B2 MnNi in Pm-3m (on the lattice of MnZn) was studied in PET-OMat-S (machine-learned potential), where its bulk modulus equals 111 GPa.
Within HSE06@PBE, Al2GaP2Sb in Imm2, no. 44 (fixed GaAl2P2As cell) is found to have a computed band gap of 1.45 eV.
O3-RhNaO2 in R-3m, no. 166 (under biaxial strain of -3% in the (0001) plane) was studied in DFT-PBEsol, where its computed smallest direct gap equals 1.332 eV. In experiments on unstrained RhNaO2 (R-3m), the band gap is 1.8 eV (298 K, UV-vis diffuse reflectance).
tantalum niobium oxide (TaNbO5) in P2/m, no. 10 (under +1.12% shear between [010] and [100]) was studied in DFT-PBEsol, where its mean distance to the nearest neighbour equals 1.926 Å, its shortest distance from Nb to its first shell of neighbours equals 1.898 Å and its longest distance from Nb to its first shell of neighbours equals 2.210 Å.
Within DFT-PBE, NaBiTe2 in P4/mmm is found to have a volume of 32.3 Å³ per atom.
In3P2As in I-4m2, no. 119 was studied in GFN1-xTB (tight binding), where its volume equals 27.0 Å³ per atom.
Within PET-OMat-S (machine-learned potential), Ni3PdGe4 in Pm is found to have a volume of 14.4 Å³ per atom.
Within HSEsol, magnesium cadmium oxide (Mg4CdO5) in I4/m, no. 87 (fixed Mg4ZnO5 cell) is found to have a computed band gap of 4.15 eV.
the Cu-Au-Ag compound Cu2AuAg in Pmm2, no. 25 (under biaxial strain of +1% in the (001) plane, other dimensions fixed) was studied in DFT-PBEsol (remark: doubtful), where its density of states within about 0.2 eV of the Fermi level equals 0.291 states/eV per atom.
Within GLLB-SC, Y2SiGeO7 in Cm (-2% uniaxial strain along [010]) (remark: doubtful) is found to have a hole mass (harmonic mean over directions) of 3.155 m_e.
indium gallium aluminum arsenide (InGaAl3As5) in R3m, no. 160 was studied in HSEsol, where its computed smallest direct gap equals 1.035 eV.
Within TPSS, AlB2-type yttrium diboride is found to have a density of states within about 0.2 eV of the Fermi level of 0.325 states/eV per atom and a mean Fermi velocity of 6.115 10⁵ m/s.
Within DFT-r2SCAN, Mn2FeVO6 in P-1 is found to have a magnetic moment of 0.00 μB per atom.
Within LAK, AlBNAs in R3m, no. 160 (pressurized to 0.5 GPa) is found to have a density of states within about 0.2 eV of the Fermi level of 0.142 states/eV per atom.
Ni4SiHf3 in Pm, no. 6 was studied in DFT-r2SCAN, where its volume equals 14.8 Å³ per atom.
indium gallium arsenide (In2GaAs3) in Imm2, no. 44 (fixed In2GaSb3 cell) was studied in DFT-PBEsol (remark: without LO-TO splitting), where its highest zone-center phonon equals 177 cm⁻¹.